Calculated properties

crystal; space group; experimental value; method; Reuss bulk modulus at 300 K by r2SCAN [GPa]
monoclinic Ni3P2; C2/m, No. 12; -; r2SCAN, Reuss's bound at 300 K; 155.4
LiBiSe2; P-3m1; -; r2SCAN+rVV10, Reuss's bound at 300 K; 36.2
Zn3BeSi2O8; R3; -; r2SCAN, Reuss's bound at 300 K; 142.6
hexagonal LiCa3Al6O12; P6_3mc, No. 186; -; r2SCAN, Reuss's bound at 300 K; 50.1
trigonal Na7Sr8Mg9; P-3m1, No. 164; -; r2SCAN, Reuss's bound at 300 K; 13.7
rhombohedral Li4CuGa2; R-3m, No. 166; -; r2SCAN, Reuss's bound at 300 K; 40.7
alpha-zinc orthosilicate; -; -; r2SCAN, Reuss's bound at 300 K; 135.4
double perovskite Ba2ScSbO6; -; -; r2SCAN, Reuss's bound at 300 K; 147.1
orthorhombic Lu3TaO7; C222_1, No. 20; -; r2SCAN, Reuss's bound at 300 K; 152.9
Suzuki-type Li6MgBr8; Fm-3m; -; r2SCAN, Reuss's bound at 300 K; 20.2
rhombohedral Ni2TeS3; R-3m, No. 166; -; r2SCAN+rVV10, Reuss's bound at 300 K; 58.6
hexagonal trilithium phosphide; P6_3/mmc, No. 194; bulk modulus = 30 GPa (hexagonal Na3As-type, powder, 300 K, XRD pressure-volume data); r2SCAN+rVV10, Reuss's bound at 300 K; 38.1
cubic Sc3HfIr8Al4; Pm-3m, No. 221; -; r2SCAN, Reuss's bound at 300 K; 209.8
tetragonal W2Re2Al3; I4/mmm, No. 139; -; r2SCAN, Reuss's bound at 300 K; 223.9